Computed values

With PBEsol, we obtain for orthorhombic B2AlSb3 (space group Imm2) a unit-cell edge length a of 3.875 Å, a lattice parameter b of 11.77 Å, a c of 5.610 Å, a density of 5.373 g cm⁻³ and an avg. NN distance r_NN of 2.337 Å.
With MACE-MPA-0 (machine-learned potential), we obtain for trigonal MgCuZnO3 (space group P3m1) (at the lattice parameters of MgCdZnO3) a shear modulus (VRH average) of 37.96 GPa, a Young's modulus (Voigt–Reuss–Hill average) of 95.65 GPa, an elastic stiffness coefficient c11 of 138.1 GPa, an elastic stiffness coefficient c12 of 47.52 GPa, an elastic stiffness coefficient c13 of 25.62 GPa and an elastic stiffness coefficient c33 of 127.0 GPa.
Calculations on monoclinic WSnS4 (space group P2/m) with PBE+D3(BJ) yield a mean atomic volume of 20.5 Å3/atom.
Calculations on orthorhombic BaPbPI (space group Pmm2) with r2SCAN yield a unit-cell edge length a of 4.327 Å, a lattice parameter b of 5.212 Å, a c of 8.503 Å, a density of 4.351 g cm⁻³ and an avg. NN distance r_NN of 2.978 Å.
Calculations on trigonal ordered Cd0.5Zn0.5O (space group P3m1) (+1.5% equibiaxial strain in (10-10), other strain components zero) with revPBE+D3 yield a theoretical band-gap energy of 0.16 eV.
With PBE, we obtain for wurtzite BP (space group P63mc) a unit-cell edge length a of 3.198 Å, a c of 5.303 Å, a density of 2.954 g cm⁻³, an avg. NN distance r_NN of 1.963 Å, a minimum distance from B to its nearest neighbors of 1.963 Å and a longest B bond length in the first coordination shell of 1.985 Å. When BP (zincblende, F-43m) is measured, the density is 2.94 g/cm³.
Calculations on tetragonal FePtNi6 (space group P4/mmm) with PBEsol yield a DOS spin polarization near E_F of -65.59 % and a highest spin moment of any atom of 2.835 Bohr magnetons.
Calculations on cubic Mg4VN4 (space group P-43m) (-1.2% biaxial strain parallel to (001)) with PBEsol yield a density of 3.164 g cm⁻³, an avg. NN distance r_NN of 2.032 Å, a minimum distance from N to its nearest neighbors of 1.982 Å, a longest N bond length in the first coordination shell of 2.132 Å and a strain perpendicular to the (001) plane of 0.736 %.
With r2SCAN, we obtain for B2 NiMn (space group Pm-3m) a magnetic moment of 2.38 μB per atom.
Calculations on NaCl-type tin selenide with PBE yield a mean atomic volume of 28.2 Å3/atom. When SnSe (Fm-3m) is measured, the volume is 27.27 Å³/atom (diffraction).
With PET-OMat-S (machine-learned potential), we obtain for Ba2Zr2Se3Te3 (space group Amm2) a lowest optical phonon frequency at Γ (imaginary shown as negative) of -37.02 cm-1.
Calculations on monoclinic HfSiGeO6 (space group P2) with MACE-MPA-0 (machine-learned potential) yield a mean atomic volume of 18.3 Å3/atom.